Simulation summary

hybrid DFT (HSE06) run on ScUCl6 (C2/m) finished: calculated min. direct gap = 2.00 eV
DFT (r2SCAN) run on Pt5Ag2Zn (I4/mmm) finished: number of 5d electrons per platinum atom in filled states = 9.1, centroid of the occupied Pt 5d PDOS (EF = 0) = -3.10 eV, number of 4d electrons per silver atom in filled states = 9.8, centroid of the occupied Ag 4d PDOS (EF = 0) = -4.43 eV, number of 3d electrons per zinc atom in filled states = 10, centroid of the occupied Zn 3d PDOS (EF = 0) = -7.18 eV
DFT (r2SCAN) run on ReCoB (Pnma) finished: stiffness coefficient c44 = 218 GPa, stiffness coefficient c55 = 195 GPa, stiffness coefficient c66 = 236 GPa
DFT (r2SCAN) run on BaAgSn3 (I4mm) finished: ⟨V_Bader⟩(Ba) = 29.1 Å3, ⟨V_Bader⟩(Ag) = 24.9 Å3, ⟨V_Bader⟩(Sn) = 30.4 Å3
DFT (r2SCAN) run on Ba2Zn4GaAl3 (P-4m2) finished: number of 4p electrons per gallium atom in filled states = 2.8, centroid of the occupied Ga 4p PDOS (EF = 0) = -2.42 eV, number of 3p electrons per aluminum atom in filled states = 3.0, centroid of the occupied Al 3p PDOS (EF = 0) = -2.10 eV
DFT (r2SCAN) run on SrCaCu2Ga2 (P-3m1, #164) finished: ρλ figure of merit along the worst transport axis = 22.1 ×10⁻¹⁶ Ω m²
r2SCAN+U run on FeAmTeO6 (P-31c, #163) finished: average Fe Bader charge = 1.93 e, average Am Bader charge = 2.26 e, average Te Bader charge = 3.43 e, average O Bader charge = -1.27 e
r2SCAN+rVV10 run on Na2BeSnCl6 (R3, #146) finished: electron DOS mass mde = 4.5 m0, effective density of states in the conduction band at 300 K = 2.4e+20 cm^-3, energy offset of the second conduction band from the first = 0.16 eV, hole effective mass = 6.9 m0, hole DOS mass mdh = 14 m0, effective valence band density of states (300 K) = 1.3e+21 cm^-3
r2SCAN+rVV10 run on Tl3Bi2SbSe6 (C2/m, #12), Sb-121 Moessbauer spectrometry finished: Sb isomer shift δ (vs. InSb) = -7.91 mm/s, eQV_zz(Sb) = 0.16 mm/s, antimony electric field gradient (Vzz) = -0.37 ×10²¹ V/m², η of the EFG at Sb = 0.70
r2SCAN+rVV10 run on La4BiTe3 (R-3m, #166) finished: bismuth electric field gradient (Vzz) = 3.07 ×10²¹ V/m², η of the EFG at Bi = 0.00, Bi NQCC (absolute value) = 31.4 MHz, position of the highest-frequency peak in the bismuth NQR spectrum = 5.23 MHz
DFT (r2SCAN) run on Hf5IrZn4 (P4/mmm, #123) finished: unscreened Drude plasma energy = 2.82 eV, unscreened plasma energy (minimum over polarisation directions) = 1.81 eV, lowest plasmon energy = 16.05 eV, opaque-surface solar absorptance α_sol = 44 %, light transmittance τv of a 10 nm layer = 19 %, hyperbolic bandwidth = 0.00 eV
r2SCAN+rVV10 run on PdRh2Te6 (C2/m, #12) finished: ⟨V_Bader⟩(Pd) = 18.3 Å3, ⟨V_Bader⟩(Rh) = 18.1 Å3, ⟨V_Bader⟩(Te) = 27.5 Å3
DFT (r2SCAN) run on NiPd4Zn5 (P4/mmm) (remark: elastically unstable) finished: ρ = 10 g/cm^3
DFT (r2SCAN) run on Mg4ZrNb3N8 (R-3m, #166) finished: Nb NQCC (absolute value) = 22.7 MHz, position of the highest-frequency peak in the niobium NQR spectrum = 3.68 MHz
DFT (r2SCAN) run on Rh2B (Pnma) finished: modulus of rigidity (G) = 57.2 GPa, Young's modulus (Y) = 158 GPa, Poisson's ratio ν = 0.38, ρ = 10.4 g/cm^3, K = 217 GPa, AU = 2.1
DFT (r2SCAN) run on Y3ZrO6 (R-3) finished: magnetic moment per atom = 0.0 μ_B/atom
r2SCAN+rVV10 run on BiSb3Te6 (R3m) finished: bulk modulus B0 = 31 GPa [measured: BiSb3Te6 (alloy, R-3m): bulk modulus = 39 GPa (ultrasonic pulse-echo)]
DFT (r2SCAN) run on Ca2FeRh2 (Immm) finished: stiffness coefficient c11 = 132 GPa, stiffness coefficient c12 = 93.3 GPa, stiffness coefficient c13 = 44.6 GPa, stiffness coefficient c22 = 149 GPa, stiffness coefficient c23 = 47.8 GPa, stiffness coefficient c33 = 125 GPa
DFT (r2SCAN) run on Nb5AlSb2 (I4/mcm) finished: ⟨ε2^inter⟩ (800–2500 nm) = 44
DFT (r2SCAN) run on Sr2AlGe (Amm2, #38) finished: N(EF) = 0.36 per eV per atom
GW (G0W0@r2SCAN) run on La2MoO6 (I4_1/acd, #142) finished: calculated min. direct gap = 4.89 eV, quasiparticle renormalization factor Z at the VBM = 0.76, spectral weight of the quasiparticle peak at the CBM = 0.79, calculated SOC-corrected band gap = 4.76 eV, calculated lowest direct bandgap including spin-orbit interaction = 4.88 eV [measured: optical gap = 3.65 eV (at an unstated temperature, by reflection spectroscopy, on a powder)]
r2SCAN+rVV10 run on Ra(OH)Cl·2H2O (P4/nmm) finished: energy offset between the first and second valence bands = 0.00 eV
r2SCAN+rVV10 run on LaBiIn2Se4 (P2/m, #10) finished: energy above the hull (EAH) = 158 meV/atom, cohesive energy (E_coh) = 3.82 eV per atom, ρ = 6.20 g/cm^3, ΔHf (incl. SOC) = -0.931 eV per atom
DFT (r2SCAN) run on La2Au3 (I4/mmm, #139) finished: ⟨V_Bader⟩(La) = 21.6 Å3, ⟨V_Bader⟩(Au) = 27.6 Å3